First-principles data

PBEsol predicts that AsCsP₂Zn₄ (space group #123) has an atomic volume of 21.3 Å3/atom.

HSE12s predicts that CaLa₂NSn (space group #123) has an atomic volume of 25.6 Å3/atom.

mBEEF predicts that AuCuO₄Sr₂ (space group #123) (remark: doubtful: the cell isn't fully relaxed) has an atomic volume of 15.4 Å3/atom.

HSE06 gives NbNi₄V₃ (space group #139) an atomic volume of 12.1 Å3/atom.

rev-vdW-DF2 gives Ba₂P (space group #225) an atomic volume of 36.8 Å3/atom.

Experimentally, NbSe2 (R3m) has a volume of 21.62 Å³/atom (diffraction). r²SCAN+D3(BJ) gives 3R-NbSe₂ (space group #160) an atomic volume of 22.0 Å3/atom.

r2SCAN gives In2S2Se (space group Imm2) an atomic volume of 27.8 Å3/atom.

rMS-RPBEl gives CMoNNb (space group #160) (under 2.5 GPa) an atomic volume of 10.7 Å3/atom.

r²SCAN+SOC gives delta-Al₃Pd₂ (under 1.5 GPa) an atomic volume of 15.7 Å3/atom.

MEAM (force field) gives CoMn3Ni4 (space group P4/mmm) (+1.6% uniaxial strain along [110]) (remark: not the ground state) an atomic volume of 11.6 Å3/atom.

LDA predicts that Cd₃S₂Sb₃Sc₃Se (space group #8) has an atomic volume of 29.1 Å3/atom.

PET-OMAD-S (machine-learned potential) gives Au2In2Sb (space group P-3m1) an atomic volume of 23.4 Å3/atom.

HSE06 predicts that Ag₂FrRbTe₂ (space group #164) (under 4.5 GPa) has an atomic volume of 32.0 Å3/atom.

PBEsol gives Ag₂CaSe₂ (space group #164) an atomic volume of 22.2 Å3/atom.

r2SCAN predicts that GaIrLaN (space group #129) has an atomic volume of 17.5 Å3/atom.

r²SCAN+SOC predicts that Ga2AlIn2N5 (space group R3m) has an atomic volume of 12.8 Å3/atom.

r2SCAN gives ordered AlAs₀.₅Sb₀.₅ (space group #156) (under 1 GPa) an atomic volume of 25.7 Å3/atom.

HSE06 gives Al₂NiPt (space group #225) an atomic volume of 13.2 Å3/atom.

Experiment gives unstrained In2O5Sr2 (Ima2) a volume of 15.46 Å³/atom (diffraction). PET-MAD-S 1.6 (machine-learned potential) gives brownmillerite In₂O₅Sr₂ (space group #46) (uniaxially strained by +1.6% along [100]) an atomic volume of 15.7 Å3/atom.

PET-OMat-S (machine-learned potential) gives Ag₂AuSn (space group #119) an atomic volume of 19.5 Å3/atom.

PET-OMat-S (machine-learned potential) gives CoGaMn₄ (space group #12) an atomic volume of 11.8 Å3/atom.

As measured, NaH (Fm-3m) has a volume of 14.53 Å³/atom (diffraction). PBEsol gives NaH (space group P63/mmc) an atomic volume of 14.0 Å3/atom.

Stillinger-Weber (force field) predicts that ordered Cd₀.₅Hg₀.₅Se (space group #122) has an atomic volume of 27.9 Å3/atom.

vdW-DF3-opt2 predicts that BaCd₃O₈Sn₂ (space group #6) has an atomic volume of 13.8 Å3/atom.